Within r2SCAN+SOC, Ni5AuSn6 (space group R-3) (-1.5% biaxial strain in the (0001) plane) is found to have a calculated bandgap of 0.00 eV.

Within HSE06 hybrid DFT, PdAl (space group Pmmn) (remark: doubtful: it relaxed to a cell whose proportions differ from the given one's by over 8%) is found to have a calculated bandgap of 0.00 eV.

BaCa<sub>2</sub>PBi (space group P4mm, no. 99) was studied in HSE06 hybrid DFT, where its calculated bandgap equals 1.76 eV.

Within vdW-DF3-opt1, Nb<sub>2</sub>Se<sub>5</sub> (space group C2/c, no. 15) is found to have a calculated bandgap of 0.00 eV.

Within rVV10, Ba<sub>2</sub>I<sub>3</sub>Br (space group P-4m2, no. 115) is found to have a calculated bandgap of 3.34 eV.

HfTi<sub>4</sub>S<sub>10</sub> (space group C2/m, no. 12) was studied in PBEsol0, where its calculated bandgap equals 1.38 eV.

Within r2SCAN meta-GGA, Lu<sub>4</sub>N<sub>2</sub>O<sub>3</sub> (space group C2/m, no. 12) is found to have a calculated bandgap of 2.25 eV.

Ti<sub>3</sub>Os (space group Immm, no. 71) was studied in DFT (PBEsol), where its calculated bandgap equals 0.00 eV.

Cu2GaAlO4 (space group P-3m1) was studied in HSE06 hybrid DFT, where its calculated bandgap equals 2.89 eV. When CuAl0.5Ga0.5O2 (alloy, R-3m) is measured, the band gap is 2.84 eV (optical absorption).

LiTiRhSi (space group F-43m) was studied in DSH, where its calculated bandgap equals 1.72 eV.

ScSeF (space group P6<sub>3</sub>/mmc, no. 194) was studied in HSE06 hybrid DFT, where its calculated bandgap equals 2.00 eV.

delafossite silver aluminum oxide (space group R-3m, no. 166) (ε<sub>biax</sub> = -0.8% in the (0001) plane) was studied in OFR2, where its calculated bandgap equals 1.56 eV. When unstrained AgAlO2 (3-layer polytype, R-3m) is measured, the band gap is 3.2 eV (powder, diffuse reflectance).

Within DFT-LDA, TaV<sub>3</sub>Ga<sub>2</sub>C<sub>2</sub> (space group P3m1, no. 156) is found to have a calculated bandgap of 0.00 eV.

Within HSE06 hybrid DFT, TlGaF4 (space group P4/mmm) (remark: doubtful: two programs disagree under PBEsol) is found to have a calculated bandgap of 5.66 eV.

YScCu<sub>2</sub>Ga<sub>2</sub> (space group P-3m1, no. 164) (at 6 GPa) was studied in HSE06 hybrid DFT, where its calculated bandgap equals 0.00 eV.

Within r2SCAN meta-GGA, SnGe<sub>5</sub> (space group Imm2, no. 44) (ε<sub>biax</sub> = +4.5% in the (010) plane) is found to have a calculated bandgap of 0.00 eV.